Simulation summary

- L21 TaCo2Al, manganese atom occupying a cobalt lattice site (Mn_Co), 1-in-16 replacement: r2SCAN (remark: doubtful) density of states within about 0.4 eV of the Fermi level 0.235 states/eV per atom, spin polarisation near the Fermi level 95.22 %, net spin moment of the cell 14 μB, largest spin moment on one atom 1.249 μB
- calcium platinum silver germanide Ca2Pt3AgGe4 [P-4m2]: PBEsol density of states within about 0.4 eV of the Fermi level 0.448 states/eV per atom
- Cs2SeCl6 [Fm-3m], (110) facet, d_slab = 14.5 Å: r2SCAN surface energy 0.12 J/m²
- ordered In0.625Al0.375Sb [Cm], neutral vacancy on the antimony sublattice (V_Sb) (site 6 of 8), 48-atom supercell, elemental reference states: r2SCAN (remark: doubtful) formation energy 2.47 eV
- Si4CGe3 [I-42m], (100) facet, d_slab = 7.9 Å: r2SCAN+SOC (remark: doubtful: the gap is so narrow that the bands may be crossed or inverted) computed band gap 0.02 eV
- mercury sulfide HgS [Pmn2_1]: r2SCAN lattice constant a 11.46 Å, lattice constant b 4.049 Å, lattice constant c 6.366 Å, density 7.850 g/cm³, mean distance to the nearest neighbour 2.448 Å, shortest distance between two atoms 2.430 Å [experiment: HgS (alpha, P3121): density = 8.1 g/cm³ (298 K)]
- VMnRuZn intermetallic [F-43m]: MACE-MPA-0 (machine-learned potential) shear modulus (Hill average) 63.00 GPa, Young's modulus (Hill average) 166.8 GPa, elastic constant C11 212.5 GPa, elastic constant C12 130.8 GPa, elastic constant C44 84.25 GPa, Poisson's ratio (Hill average) 0.324
- scandium carbide Sc4C3 [I-43d], arsenic atom occupying a scandium lattice site (As_Sc), 1-in-16 replacement: PET-OMat-S (machine-learned potential) substitution energy 2.25 eV
- rubidium bismuth bromide RbBi2Br7 [P-1], (100) facet, d_slab = 14.7 Å: PET-MAD-S 1.6 (machine-learned potential) surface energy 0.19 J/m²
- GeTe [P3m1], sheet, 3 layers: rVV10 (remark: doubtful) ionization potential 4.97 eV
- rock-salt PbS, rhenium atom occupying a lead lattice site (Re_Pb), 1-in-16 replacement: PBEsol lattice constant a 5.858 Å, mean distance from the doped site to its 6 nearest neighbours 2.455 Å, change in volume per atom -2.282 %
- CuSO4 [P2_1/m], 2D slab, 1L nanosheet: HISS (remark: not the ground state) net magnetic moment 0.17 μB per atom
- Pb4SnSe4Te [R-3m], (11-20) facet, d_slab = 6.5 Å: r2SCAN (remark: doubtful: the gap is so narrow that the bands may be crossed or inverted) computed band gap 0.11 eV [experiment: bulk Pb4SnSe4Te (alloy, Fm-3m): band gap = 0.14 eV (300 K, handbook value)]
- O2I [P21/c], neutral O vacancy (site 3 of 4), 24-atom cell, O-rich: rVV10 formation energy 1.12 eV
- Co3Ga intermetallic [I4/mmm], (100) facet, d_slab = 5.4 Å: r2SCAN+rVV10 net magnetic moment 1.32 μB per atom
- FeRhPdZn [F-43m], (110) surface, 8.4 Å film: r2SCAN work function 4.64 eV
- Ti2WRu6Al3 intermetallic [P-3m1], hafnium atom occupying a titanium lattice site (Hf_Ti), 1-in-6 replacement: TPSS density of states within about 0.4 eV of the Fermi level 0.512 states/eV per atom
- calcium iridium oxide Ca5Ir3O12 [P-62m]: PBEsol density of states within about 0.4 eV of the Fermi level 0.517 states/eV per atom, shear modulus (Hill average) 69.21 GPa, Young's modulus (Hill average) 177.0 GPa, elastic constant C11 204.5 GPa, elastic constant C12 86.65 GPa, elastic constant C13 68.41 GPa
- wolframite-type ZnMoO4, (110) facet, d_slab = 10.8 Å: r2SCAN electron affinity 5.73 eV
- Pt2AgGa intermetallic [P4/mmm]: r2SCAN+SOC density of states within about 0.4 eV of the Fermi level 0.247 states/eV per atom
- TaW3 [P4/mmm], Zr substituting for Ta, 1 in 8: PBEsol density of states within about 0.4 eV of the Fermi level 0.424 states/eV per atom
- Ti5TaCo6 [Cmmm], (010) surface, 6.3 Å film: MACE-MPA-0 (machine-learned potential) surface energy 1.89 J/m²
- Sc4InGaN2 [P-6m2]: SevenNet-l3i5 (machine-learned potential) bulk modulus 106 GPa
- ZrSSe [P2/m]: rVV10 volume 24.6 Å³ per atom